Simulation summary

In₃GaTe₂Se₂ (No. 156), +3% (0001) biaxial strain / PET-OMAD-S+D3(BJ) (machine-learned potential) / volume: 29.9 Å3/atom
CoNi₅Al₆ (No. 10), -1.6% (001) biaxial strain / GGA-PBE / d_max from Co to its first coordination shell: 2.489 Å / strain along the (001) plane normal: 2.016 %
BaTiO3 (Amm2), -2.4% uniaxial strain along [100], other dimensions held / rigid-ion Morse (force field) (remark: doubtful) / E(ε) − E(0): 5.583 meV per atom / tension-positive uniaxial stress: -6.091 GPa
LiTaF₃ (No. 194) / GGA-PBE / volume: 18.1 Å3/atom
CdHgBe₃Se₅ (No. 44), -2.4% uniaxial strain parallel to [100] / GGA-PBE / lattice parameter a: 3.780 Å / unit-cell edge length b: 3.878 Å / length of lattice vector c: 29.40 Å / density: 5.663 g/cc / average nearest-neighbor distance: 2.343 Å / shortest Hg nearest-neighbour distance: 2.667 Å
In₆PN₅ (No. 157) / GFN1-xTB (tight binding) / volume: 18.7 Å3/atom
CsSnI₂Br (No. 123), (001) plane strained biaxially by +2.4%, remaining dimensions unchanged / DFT-LDA (remark: without LO-TO splitting) / highest optical phonon frequency at Γ: 53 cm-1
RuFe2Pd (P4/mmm), -1.6% biaxial strain in the (001) plane / GGA-PBE (remark: doubtful) / lattice parameter a: 3.000 Å / length of lattice vector c: 6.000 Å / density: 9.814 g/cc / average nearest-neighbor distance: 2.582 Å / shortest Fe nearest-neighbour distance: 2.565 Å / d_max from Fe to its first coordination shell: 3.116 Å
marcasite FeS₂ (No. 58) / GW (G0W0 from PBEsol) (remark: doubtful: the step to a band edge, which was taken from another method's bands, may not hold here) / theoretical E_g (direct): 1.154 eV
Si2HfMo2N5 (R3m) / r²SCAN (remark: doubtful: it includes the strain energy of another functional's geometry) / formation energy per atom: -0.56 eV/atom
BaAl₂HfO₆ (No. 123) / DFT-LDA / theoretical E_g (direct): 2.441 eV
CaCH₂O₃Cl (No. 12), -1% (001) biaxial strain / r²SCAN / volume: 11.6 Å3/atom; vs experiment: unstrained CaCH2O3Cl (C2/m): volume 11.88 Å³/atom (diffraction)
Li₂H₂PCl (No. 6) / GGA-PBE / formation energy per atom: -0.64 eV/atom
Al₃P₂Sb (No. 44) / GGA-PBEsol / theoretical bandgap energy: 0.65 eV
K2ZrMoO6 (P4/mmm), at 8 GPa / r²SCAN / lattice parameter a: 3.985 Å / length of lattice vector c: 8.003 Å / density: 4.720 g/cc / average nearest-neighbor distance: 2.109 Å / shortest O nearest-neighbour distance: 1.837 Å / d_max from O to its first coordination shell: 1.993 Å
SrCaMn₂O₅ (No. 47) / GGA-PBE / average DOS within approximately ±0.2 eV of the Fermi level: 0.114 states/eV per atom / spin polarization near the Fermi level: 46.14 % / largest single-site spin moment (m_max): 3.287 μ_B
W₂S₃Se, isolated sheet / LDA+SOC / valence band maximum below the vacuum level: 5.58 eV
Mo₂S₃Se, isolated sheet, in-plane ε_xx = ε_yy = +2.4% / HSE06@PBE / theoretical bandgap energy: 1.56 eV
Fe2Co3Cu3 (P4mm), +3.6% biaxial strain in the (001) plane / GGA-PBE / strain along the (001) plane normal: -5.444 %
LiFeTaO₄ (No. 91) / r²SCAN / total magnetic moment per atom: 0.00 μB/atom
Mn₂CoNi (No. 47), (010) plane strained biaxially by +2.4%, remaining dimensions unchanged / GGA-PBE / largest single-site spin moment (m_max): 2.832 μ_B / ⟨σ_∥⟩ (tension positive): 6.253 GPa
Hg4SSeTe2 (P-42m) / DFT-LDA / formation energy per atom: -0.17 eV/atom
HgV₃O₇ (No. 148) / r²SCAN / largest single-site spin moment (m_max): 0.940 μ_B
HfVN₂ (No. 174) / GGA-PBEsol / volume: 10.7 Å3/atom